Computed values

Crystal  Space group  Case  Functional  Result  expt.
Mg2Ni3Be  P63/mmc  -  r2SCAN  mean atomic volume 12.3 Å³/atom  -
LuBiO₂Se  #11  -  HSE06+D3  E_f -2.11 eV atom⁻¹  -
hafnium chromium silicide HfCrSi  #62  -  PBE  E_f -0.58 eV atom⁻¹  -
sodium palladium boride NaPd₂B₂  #70  -  PBE  E_f 0.01 eV atom⁻¹  -
sodium samarium selenide NaSmSe₂  #227  -  PBE  mean atomic volume 27.0 Å³/atom  -
calcium thorium selenide Ca₂ThSe₆  #141  nonmagnetic calculation  r2SCAN+rVV10  density ρ 5.53 g/cc; cohesive energy Ec 4.56 eV atom⁻¹; electronic DOS g(EF) 0.361 per eV per atom  -
wurtzite MnO  #186  -  r2SCAN, averaged at 300 K  ⟨mh*⟩ 3.44 mₑ  -
barite-type BaSeO₄  -  -  r2SCAN  magnetic moment per atom 0.00 μB per atom  -
cesium iron oxide CsFeO₂  #82  -  r2SCAN+U  magnetic moment per atom 0.00 μB per atom  -
titanium beryllium silicide Ti₄Be₃Si₃  #38  -  r2SCAN  density ρ 3.86 g/cc; formation energy with respect to competing phases 26 meV per atom; cohesive energy Ec 5.00 eV atom⁻¹; electronic DOS g(EF) 0.40 per eV per atom  -
Hg₃IBr₅  #9  -  r2SCAN, on the structure from r2SCAN+rVV10, of the electrons alone  index of refraction computed with r²SCAN 2.078; optical birefringence from the r2SCAN functional 0.269  -
Y4Sc2O9  C2/m  -  PBE  E_f -3.53 eV atom⁻¹  -
cesium calcium chloride CsCaCl₃  #194  -  r2SCAN+rVV10  computed minimum direct band gap 5.97 eV  -
chromium nickel arsenide CrNiAs  #189  -  r2SCAN  magnetic moment per atom 1.05 μB per atom  saturation moment per atom 0.3713 μB (powder, 4.2 K, SQUID magnetometry)
copper fluoride Cu₅F₁₄  #2  -  r2SCAN  mean atomic volume 11.6 Å³/atom  -
TlBiPo₂  #194  -  r2SCAN+rVV10  density ρ 9.35 g/cc; formation energy with respect to competing phases 12 meV per atom; cohesive energy Ec 2.66 eV atom⁻¹  -
intermetallic Na₁₁Pd₂Au₇  #8  -  r2SCAN  mean atomic volume 21.1 Å³/atom  -
Mn₃Fe₂O₂F₈  #60  -  HSE06  mean altermagnetic spin-splitting energy calculated with the HSE06 hybrid functional 0.000 eV  -
ytterbium lutetium oxide YbLuO₃  #161  -  HSE06  computed energy band gap 4.96 eV  -
sodium ytterbium arsenide Na₂Yb₇As₆  #148  -  PBE  magnetic moment per atom 0.10 μB per atom  -
Na3Ca3AlP4  P63mc  -  r2SCAN  E_f -1.03 eV atom⁻¹  -
barium lanthanum nickel carbide Ba₆La₂NiC  #164  nonmagnetic calculation  r2SCAN  mean atomic volume 44.1 Å³/atom  -
lithium iron oxide LiFeO₂  #113  -  r2SCAN+U  mean atomic volume 9.0 Å³/atom  -
NiCrO4  Cmcm  -  HSE06  computed energy band gap 3.42 eV  -